crystal; symmetry; system; theory; volume [Å³/atom]; lab value
VReSb4; Cm, No. 8; -; PBEsol; 20.4; -
Ti2WCu; Fm-3m; -; EAM (force field); 16.0; -
Sc3As2S; P-3m1; +1.2% biaxial strain in the (0001) plane; MS0; 20.1; -
HgI2; Cmc2_1, No. 36; -; rVV10; 39.3; volume 40.75 Å³/atom (diffraction)
AgTlTe; Cmcm, No. 63; -; PBEsol; 26.5; AgTlTe (Pnma): volume 27.63 Å³/atom (diffraction)
Ru4Al7In5; Cm, No. 8; -; r2SCAN+D3(BJ)-ATM; 18.9; -
Co3CuAl2; P4mm, No. 99; +3% biaxial strain in the (001) plane; MACE-MPA-0 (machine-learned potential); 11.9; -
Y2ScInN4; Cmmm, No. 65; -2% uniaxial strain along [010]; rVV10; 13.7; -
BaMgPd2Al2; P-3m1, No. 164; -; PBEsol; 21.7; -
thortveitite (Sc2Si2O7); -; -1.2% biaxial strain in the (001) plane; rigid-ion Morse (force field); 11.5; unstrained Sc2Si2O7 (C2/m): volume 11.47 Å³/atom (diffraction)
LuScS2Br2; Pmm2, No. 25; -; rVV10; 26.8; -
Nb4AsP3; C2; -0.75% biaxial strain in the (001) plane; PBEsol; 15.8; -